| compound | symmetry | case | method | average volume per atom [Å³/atom] | experiment |
|---|---|---|---|---|---|
| tetragonal Zn2Ba2AsSbF2 | P4mm | - | GAM | 24.4 | - |
| galena (PbS) | - | under uniaxial strain of -0.5% in the [110] direction | DFT-PBEsol | 25.6 | unstrained PbS (Fm-3m): volume 25.86 Å³/atom (120 K, diffraction) |
| monoclinic Ag2Pt3 | C2/m | - | PET-MAD-S 1.6 (machine-learned potential) | 16.0 | - |
| orthorhombic MoVSi | Ima2 | - | DFT-PBEsol | 13.6 | - |
| tetragonal SnCuAg | I4mm | - | DFT (r2SCAN) | 17.8 | - |
| MgCdZn3Te5 | R3m | - | PET-OMat-S+D3(BJ) (machine-learned potential) | 30.4 | - |
| rhombohedral ordered Ga0.5Al0.5N | R3m | - | DFT-PBEsol | 10.9 | - |
| hexagonal ordered Ba0.5Ca0.5Se | P63/mmc | - | HSE12+SOC | 30.8 | - |
| rhombohedral ZnV2N | R-3m | - | r2SCAN+D3(BJ)-ATM | 11.4 | - |
| tetragonal FeAgSb | P4/nmm | - | r2SCAN+rVV10 | 18.4 | - |
| MnP-type PtSi | - | under uniaxial strain of -2% in the [001] direction | DFT-PBEsol | 14.8 | unstrained PtSi (Pnma): volume 14.95 Å³/atom (diffraction) |
| monoclinic MoNb6 | C2/m | - | hybrid DFT (HSE06) | 17.4 | - |
| La3As2Bi | P-3m1 | - | MACE-MPA-0 (machine-learned potential) | 32.0 | - |
| tetragonal TiZrAs | I4/mmm | - | SCAN+rVV10 | 17.5 | - |
| orthorhombic Au2Cs3I | Immm | under uniaxial strain of -1% in the [001] direction | PET-OMat-S (machine-learned potential) | 54.7 | - |
| Sn7Ge | Cm | at 6 GPa | SOGGA | 29.5 | - |
| orthorhombic GeSi2 | Imma | external pressure of 6 GPa | GFN1-xTB (tight binding) | 21.3 | - |
| rhombohedral Al2InSc2N5 | R-3m | - | DFT-PBEsol | 10.3 | - |
| tetragonal AlGa2NP2 | I-4m2 | - | rSCAN | 17.2 | - |
| tetragonal SnZnAu2S4 | I-42m | - | DFT (r2SCAN) | 22.6 | - |
| orthorhombic Co2YLaGe2Si4 | Amm2 | - | SevenNet-l3i5 (machine-learned potential) | 17.0 | - |
| Zr3Ti3Ge2Si | P-62m | - | DFT-PBEsol | 17.5 | - |
| Nb10CrRe | I4/mmm | - | MACE-MPA-0 (machine-learned potential) | 17.4 | - |
| LuOs2Si2 | I4/mmm | - | DFT-PBEsol | 16.1 | - |
| tetragonal CuRh2Ge | P4/mmm | - | PET-OMat-S (machine-learned potential) | 13.5 | - |
| Bi2STeI2 | P3m1 | - | r2SCAN+D3(BJ) | 35.7 | - |
| tetragonal Pd2Nb | I4/mmm | - | PET-OMat-S (machine-learned potential) | 16.2 | - |
| WMo2 | Cmme | - | PET-OMat-S (machine-learned potential) | 15.9 | - |
| monoclinic Nb2CaO6 | C2/m | +1% (001) biaxial strain | hybrid DFT (HSE06) | 13.9 | unstrained Nb2CaO6 (Pbcn): volume 12.41 Å³/atom (diffraction) |
| tetragonal OsLaSi3 | I4mm | -3% (001) biaxial strain | SCAN+rVV10 | 17.3 | - |
| tetragonal MoNb4 | I4/m | +1% (001) biaxial strain | DFT-PBEsol | 17.2 | - |
| monoclinic Ir5Ta | C2/m | - | r2SCAN+rVV10 | 14.6 | - |